Calculated properties

Q: What does SevenNet-0+D3(BJ) (machine-learned potential) give for Mo2O2BrCl7 in #1?
A: The volume per atom is 23 Å3/atom.

Task: estimate the r2SCAN result for Cd6S3Se2Te in #12.
Answer: ⟨d_NN⟩ (Cd site, 6-fold coordination) 2.824 angstrom

Task: estimate the PET-OMat-S (machine-learned potential) result for NiNbGe in #186.
Answer: volume per atom 15 Å3/atom

Q: What does HSEsol give for HgSbP in #156?
A: The theoretical bandgap is 0.0 eV.

Q: What does PBEsol give for Au2Ga2SeTe3 in C2?
A: The formation energy is -0.2 eV atom⁻¹.

Q: What does N12-SX give for Sn3S2Se in #71 (keeping the Pb3S2Se lattice)?
A: The theoretical bandgap is 0.2 eV.

Q: What does PBEsol give for SnMoW6 in #200?
A: The Voigt-Reuss-Hill Poisson ratio ν_VRH is 0.334, the longitudinal wave speed c_L in a polycrystal is 4.983 km s⁻¹, the S-wave velocity of the polycrystalline material is 2.490 km s⁻¹ and the θ_D from the mean sound velocity is 328.4 K.

Q: What does r2SCAN give for MgTi2B6 in P6/mmm (on the lattice of MgSc2B6)?
A: The electronic density of states near the Fermi level (within about 0.2 eV) is 0.245 states/eV per atom.

Task: estimate the AK13 result for PtSnS4 in #164.
Answer: orientationally averaged electronic relative permittivity ε_r,∞ 8.187, polarization-averaged long-wavelength refractive index 2.861 and optical birefringence (extraordinary minus ordinary) -0.968

Task: estimate the N12 result for ZnAgRbO2 in #107.
Answer: formation energy -0.7 eV atom⁻¹

Task: estimate the MS-B86bl result for FeB2O4 in C2/c (remark: not the ground state).
Answer: volume per atom 8 Å3/atom

Task: estimate the HSE06 result for CVMo in #10.
Answer: volume per atom 11 Å3/atom

When Fe (Fm-3m) is measured, the volume is 11.58 Å³/atom (diffraction).
Task: estimate the TM result for Fe in Fm-3m (remark: doubtful).
Answer: volume per atom 10 Å3/atom

Q: What does HSE06 give for VAu5 in P2/m (+1.5% biaxial strain in the (001) plane, other dimensions held)?
A: The electronic density of states near the Fermi level (within about 0.4 eV) is 0.279 states/eV per atom, the largest local magnetic moment (spin contribution) is 2.699 Bohr magnetons, the energy relative to the unstrained structure is 6.751 meV/atom and the average in-plane stress (tensile positive) is 3.934 GPa.

Task: estimate the r²SCAN+rVV10+SOC result for Ta4ZrHf in #216.
Answer: formation energy 0.1 eV atom⁻¹

Q: What does PET-OMat-S (machine-learned potential) give for Au2AgSb2Sn in P-4m2?
A: The K_0 is 69 GPa.

Q: What does MACE-MPA-0+D3(BJ) (machine-learned potential) give for BiCuSr in #194 (remark: without LO-TO splitting)?
A: The highest optical phonon frequency at Γ is 156 cm-1.

Q: What does r2SCAN give for YPb2BiO6 in C2/m?
A: The formation energy is -1.8 eV atom⁻¹.

Task: estimate the PBEsol0+SOC result for NbTaAl2O8 in #44.
Answer: shear modulus (VRH average) 129.8 GPa, modulus of elasticity (Hill average) 331.1 GPa, highest Gamma-point phonon wavenumber of the calculated cell 905.7 cm-1, energy relative to the composition-weighted average of AlNbO4 and AlTaO4 in their I41md forms 0.043 meV/atom, Voigt-Reuss-Hill Poisson ratio ν_VRH 0.276 and longitudinal wave speed c_L in a polycrystal 8.181 km s⁻¹

Task: estimate the PBEsol result for LaMg4 in #87.
Answer: volume per atom 26 Å3/atom

Task: estimate the WC result for PdV2 in #69 (remark: doubtful: it includes the strain energy of another functional's geometry).
Answer: energy relative to the P4/nmm phase 26.74 meV/atom

Experimentally, Al2O3 (corundum, R-3c) has a highest zone-centre phonon of 751 cm⁻¹ (ceramic, Raman backscattering).
Task: estimate the PBEsol result for theta-Al2O3 (remark: without LO-TO splitting).
Answer: highest optical phonon frequency at Γ 816 cm-1

Task: estimate the vdW-DF3-opt2 result for MoSi2-type PdTi2 in #139.
Answer: electronic density of states near the Fermi level (within about 0.2 eV) 0.634 states/eV per atom and mean Fermi velocity ⟨v_F⟩ 4.075 10⁵ m/s

Q: What does r2SCAN give for Cd3Mg2STe4 in #160?
A: The hole effective mass (harmonic mean over directions) is 0.339 mₑ.

Task: estimate the PBEsol+DMFT result for WNiO4 in #2 (remark: not the ground state).
Answer: long-time d-shell moment in the paramagnet (maximum over sites) 1.837 Bohr magnetons and max. d-shell μ_inst 1.886 Bohr magnetons

Q: What does r²SCAN+rVV10 give for Pt2Hf3SSe9 in #156 (+0.5% strain applied along the [1-100] axis)?
A: The lowest ω_opt(Γ) (< 0 if imaginary) is 12.61 cm-1.

Q: What does HSE06 give for Pb3STeSe in Cmcm?
A: The formation energy is -0.5 eV atom⁻¹.

Q: What does LDA give for Ba2SnPbO6 in C2/m?
A: The highest Gamma-point phonon wavenumber of the calculated cell is 680.5 cm-1.

Task: estimate the r2SCAN result for W2VC3 in Cm.
Answer: electrical resistivity at 300 K 35 uOhm cm

Q: What does PBEsol give for Al2InP2As in #119 (remark: doubtful)?
A: The average electron effective mass is 0.33 mₑ.

Task: estimate the PET-OMAD-S (machine-learned potential) result for Al4PAs3 in R3m (remark: without LO-TO splitting).
Answer: highest optical phonon frequency at Γ 430 cm-1

Task: estimate the r2SCAN result for NbAgIn2 in P4/mmm.
Answer: ab-plane ρ × λ 22.86 10⁻¹⁶ Ω m² and ρλ figure of merit for c-axis transport 20.94 10⁻¹⁶ Ω m²